Pb$_3$I$_5$Cl, freestanding sheet by DFT (PBEsol) -> average distance from each atom to its closest neighbor 3.070 Å, vertical distance between the top and bottom atoms 3.765 Å, a 7.786 Å, average bond length from I to its 3 closest atoms 3.214 Å, average bond length from Cl to its 3 closest atoms 2.898 Å
C14 SrMg$_2$, (10$\bar{1}$0)-oriented surface, 11.1 Å film by DFT (PBE) (remark: doubtful: it includes the strain energy of another functional's geometry) -> specific surface energy 0.53 J/m²
CdZnSSe (P3m1), In substituting for Cd (next to 1 S and 3 Se), 1 in 8 by DFT (PBE) -> ΔE$_{sub}$ 0.83 eV
MgCd2SeTe2 (P3m1), (11-20) surface, 4.5 Å film by HSE06@PBE -> E$_{vac}$ − E$_{CBM}$ 3.20 eV
Co$_2$NiSi$_6$ (No. 139), (100)-oriented surface, 3.8 Å film by DFT (r2SCAN) -> N(E) within ~0.2 eV of E$_F$ 0.431 states/eV per atom
ordered Hf$_{0.125}$Ti$_{0.875}$Si (No. 6), neutral missing Ti atom (VTi) (site 1 of 7), 32-atom cell by DFT (r2SCAN) -> average outward breathing displacement of the defect's nearest neighbours -0.058 Å, maximum change in position of a host atom 0.111 Å
carbon (C), substitutional F atom (FC) in a sheet, 1 in 32 by DFT (LDA) (remark: doubtful: differences from other cells or methods may come from unequal k-meshes, smearings or other settings) -> net spin magnetisation per cell 0.237 μB, maximum site-projected spin moment 0.015 μB
Hf$_2$ZrSeS$_5$, freestanding sheet by DFT (PBEsol) -> a 6.280 Å, b-axis length 10.88 Å, vertical distance between the top and bottom atoms 3.063 Å
InAl4P3As2 (Cm), (010) surface, 8.0 Å film by DFT (r2SCAN) -> calculated energy band gap 1.64 eV
IrSbTe (Pca21), (100) surface, 12.8 Å film by DFT (r2SCAN) -> E$_{vac}$ − E$_{CBM}$ 4.61 eV
ScGaO$_3$ (No. 12) by DFT (PBE) -> E$_f$ -2.71 eV atom⁻¹
Si$_6$CGe$_5$ (No. 156), substitutional vanadium on the Si site (site 6 of 6), 1 in 18 by optB88-vdW (remark: doubtful: it includes the strain energy of another functional's geometry) -> ΔE$_{sub}$ 2.31 eV
CaAgAs (No. 189) by PET-OMat-S (machine-learned potential) -> volume per atom 21.9 Å³ per atom [measured: volume = 21.32 Å³/atom (diffraction)]
Ta$_2$W$_2$Mo (No. 42), (010)-oriented surface, 6.8 Å film by DFT (PBE) (remark: doubtful: it includes the strain energy of another functional's geometry) -> specific surface energy 2.90 J/m²
Zn$_3$GeO$_4$ (No. 160), neutral missing Ge atom (VGe), 32-atom cell, from the pure elements by PET-MAD-S 1.6 (machine-learned potential) (remark: doubtful: it includes the strain energy of another functional's geometry) -> E$_{form}$ -0.41 eV
ordered Cd$_{0.75}$Hg$_{0.25}$Te (No. 215) by PBEsol+D3 (remark: doubtful: it includes the strain energy of another functional's geometry) -> alloy formation enthalpy from the F$\bar{4}$3m parent compounds CdTe and HgTe 3.719 meV/atom